{"compound": "NiCu2Au", "space_group": "P4/mmm", "method": "r2SCAN meta-GGA", "Re ε_r at 633 nm wavelength": -11, "imaginary relative permittivity (2nk) at 633 nm": 18}
{"compound": "Mn-Au-Zn compound MnAu₆Zn₅", "space_group": "P2/m", "method": "r2SCAN meta-GGA", "net magnetic moment μ [μ_B/atom]": 0.00}
{"compound": "monoclinic FeGe", "experiment": "FeGe (cubic B20, P213): bulk modulus 130 GPa (295 K, high-pressure synchrotron powder diffraction)", "method": "r2SCAN meta-GGA", "G [GPa]": 67.1, "Young's modulus E [GPa]": 167, "transverse contraction ratio": 0.25, "density [g/cm3]": 7.52, "bulk modulus of elasticity [GPa]": 108, "universal anisotropy index A^U": 0.26}
{"compound": "sodium copper chloride Na₂CuCl₄", "space_group": "C2/m", "method": "r2SCAN meta-GGA", "m_h* (∥ b) [mₑ]": 6.5, "hole mass along an axis tilted 17° from [10−1] [mₑ]": 8.2, "hole mass along an axis tilted 20° from [101] [mₑ]": 11}
{"compound": "sodium cobalt chromium sulfide Na₃CoCr₃S₈", "space_group": "R-3m", "method": "r2SCAN meta-GGA", "NN Co–S separation [Å]": 2.31, "NN Cr–S separation [Å]": 2.40, "NN Na–S separation [Å]": 2.82}
{"compound": "Sc-Mg-In compound Sc₂Mg₅In", "space_group": "Amm2", "method": "r2SCAN meta-GGA", "C11 [GPa]": 107, "C12 [GPa]": 20.7, "C13 [GPa]": 24.2, "C22 [GPa]": 106, "C23 [GPa]": 29.5, "C33 [GPa]": 93.7}
{"compound": "silver gold germanide Ag₂AuGe", "space_group": "C2/c", "method": "r2SCAN meta-GGA", "R at λ = 450 nm [%]": 66, "R at λ = 550 nm [%]": 72, "R at λ = 633 nm [%]": 73, "R at λ = 650 nm [%]": 73}
{"compound": "LaCu₂GeP", "space_group": "P4/nmm", "method": "r2SCAN meta-GGA", "average volume per atom [Å³/atom]": 17.2}
{"compound": "platinum gallium sulfide Pt₃Ga₂S₂", "space_group": "R-3m", "method": "r2SCAN meta-GGA", "imaginary dielectric function ε_2 (interband only) at 3 eV": 8.2, "imaginary dielectric function ε_2 (interband only) at 5 eV": 9.4}
{"compound": "zirconium tantalum boride ZrTaB₃", "space_group": "Cmcm", "method": "r2SCAN meta-GGA", "abs(C_Q) for Ta [MHz]": 1015, "highest nuclear quadrupole resonance frequency of tantalum [MHz]": 214}
{"compound": "Y-Ir-Au compound Y₆Ir₅Au", "space_group": "Immm", "method": "r2SCAN meta-GGA", "N(E_F) with SOC [per eV per atom]": 0.43}
{"compound": "Cs2Au2VTe4", "space_group": "C222", "method": "r2SCAN+rVV10", "net magnetic moment μ [μ_B/atom]": 0.11}